Task: estimate the DFT-LDA result for MnPd2PtNi4 in P4/mmm, No. 123.
Answer: lowest optical phonon at the zone centre (negative if imaginary) 112.4 cm⁻¹

Task: estimate the DFT (PBEsol) result for TaPd5Zn4 in P4/mmm, No. 123.
Answer: bulk modulus 178 GPa

Task: estimate the DFT (PBEsol) result for Co8InSiAl6 in Fmmm, No. 69 (moments aligned ferromagnetically).
Answer: formation energy -0.5 eV/atom

Q: What does HSE06+D3 give for alpha-nitrogen in Pa-3, No. 205?
A: The calculated band gap is 9.6 eV.
In the lab, N2 (Pa-3) shows an optical gap of 8.5 eV (film, 6 K, VUV absorption).

Q: What does DD-r²SCANH give for C8H10N2O3 in Cc, No. 9 (at 2 gigapascals)?
A: The calculated band gap is 4.8 eV.

Task: estimate the r²SCAN+rVV10 result for CdTaNi2 in P4/mmm.
Answer: density of states within about 0.2 eV of the Fermi level 0.443 states/eV per atom and mean Fermi velocity 4.529 10⁵ m/s

Task: estimate the DFT (PBEsol) result for Au5BiS4 in P-1, No. 2.
Answer: volume 22 Å³/atom

Task: estimate the PET-OMat-S (machine-learned potential) result for Hf2MoGe2 in P4/mbm.
Answer: lowest optical phonon at the zone centre (negative if imaginary) 66.45 cm⁻¹

Q: What does r2SCAN meta-GGA give for MgGeTe2 in P4/mmm, No. 123?
A: The shear modulus (Hill average) is 37.38 GPa, the Young's modulus (Hill average) is 91.16 GPa, the elastic constant C11 is 103.0 GPa, the elastic constant C12 is 42.31 GPa, the elastic constant C13 is 15.76 GPa and the elastic constant C33 is 133.3 GPa.

Task: estimate the SevenNet-l3i5 (machine-learned potential) result for KLiZnO2 in C2/m (+3.6% uniaxial strain along [001]).
Answer: energy relative to the unstrained cell 4.833 meV/atom and uniaxial stress, positive in tension 3.138 GPa

Task: estimate the PET-OMat-S (machine-learned potential) result for MgCd2SSe2 in P3m1, No. 156.
Answer: elastic constant C44 31.18 GPa, Poisson's ratio (Hill average) 0.281, longitudinal speed of sound in a polycrystal 4.379 km/s, transverse speed of sound in a polycrystal 2.416 km/s and elastic Debye temperature 286.9 K

Task: estimate the r²SCAN+D3(BJ) result for C6Br4O6Ru2 in C2/m, No. 12 (strained +3.6% in shear between [100] and [010]).
Answer: energy relative to the unstrained cell 0.387 meV/atom and shear stress 0.179 GPa

Q: What does DFT (PBEsol) give for CaY2Au2AgIn3 in Amm2?
A: The volume is 22 Å³/atom.

Task: estimate the HSE12 result for CCl3F3Si in C2/m (at 1.5 GPa).
Answer: calculated band gap 8.3 eV

Q: What does MACE-MPA-0 (machine-learned potential) give for calcium zirconium oxide (CaZrO3) in P4/mbm, No. 127?
A: The bulk modulus is 153 GPa.
In experiments on CaZrO3 (Pnma), the bulk modulus is 154 GPa (high-pressure diffraction).

Task: estimate the TM result for Na2CeN2 in P-3m1, No. 164 (remark: doubtful: the cell isn't fully relaxed).
Answer: hole mass (harmonic mean over directions) 1.374 m_e

Q: What does rev-vdW-DF2 give for KSbBr4 in C2/m?
A: The lowest optical phonon at the zone centre (negative if imaginary) is -25.69 cm⁻¹.

Task: estimate the GFN1-xTB (tight binding) result for Al5As4Sb in I-4, No. 82 (+1.5% uniaxial deformation along [001]).
Answer: energy relative to the unstrained cell 0.736 meV/atom and uniaxial stress, positive in tension 0.715 GPa

Q: What does r2SCAN meta-GGA give for Pd8Tl in I4/mmm, No. 139?
A: The density of states within about 0.2 eV of the Fermi level is 1.167 states/eV per atom.

Task: estimate the rVV10 result for C2Cl4N3P in Cmcm, No. 63 (remark: doubtful).
Answer: electron effective mass 3.62 m_e

Task: estimate the TPSS result for Ba2PbTe3 in P-3m1, No. 164 (ε_biax = -1% in the (0001) plane).
Answer: electron effective mass 0.26 m_e

Q: What does r2SCAN meta-GGA give for cadmium titanium oxide (CdTiO3) in Pnma, No. 62 (+1.6% uniaxial deformation along [001])?
A: The calculated band gap is 2.6 eV.
Experiment gives unstrained CdTiO3 (Pnma) a band gap of 2.8 eV (powder, diffuse reflectance).

Q: What does PET-MAD-S 1.6 (machine-learned potential) give for MgCdZn5O7 in R3m (at 10 GPa)?
A: The volume is 12 Å³/atom.

Task: estimate the PET-OMat-S (machine-learned potential) result for WPtNi6 in P4/mmm.
Answer: bulk modulus 215 GPa

Q: What does MACE-MPA-0 (machine-learned potential) give for Cu2Se3 in Immm, No. 71?
A: The volume is 20 Å³/atom.

Task: estimate the DFT (PBEsol) result for Pt5NiZn4 in P4/mmm, No. 123.
Answer: density of states within about 0.2 eV of the Fermi level 0.583 states/eV per atom, spin polarisation near the Fermi level -39.24 % and largest spin moment on one atom 0.636 μB

Task: estimate the AM05+SOC result for MnNi2As in P4/mmm (-1.6% biaxial strain in the (001) plane).
Answer: magnetic moment 0.0 μB/atom

Task: estimate the r²SCAN+SOC result for FePt2Ni in P4/mmm (+1.5% biaxial strain in the (001) plane, other dimensions held).
Answer: calculated band gap 0.0 eV

Q: What does r²SCAN+D3(BJ) give for InSiS3 in P-31m, No. 162 (+2% uniaxial deformation along [1-100])?
A: The energy relative to the unstrained cell is 2.951 meV/atom and the uniaxial stress, positive in tension is 2.170 GPa.

Q: What does WC give for an isolated sheet of tin monoselenide (SnSe) (strained +6% along both in-plane axes)?
A: The electron affinity is 3.8 eV.

Task: estimate the MACE-MPA-0 (machine-learned potential) result for NdGeSi in Cmcm, No. 63.
Answer: volume 23 Å³/atom

Task: estimate the r2SCAN meta-GGA result for Lu2ScAlO6 in C2/m, No. 12 (-1.5% uniaxial deformation along [010]) (remark: without LO-TO splitting).
Answer: highest zone-center phonon 753 cm-1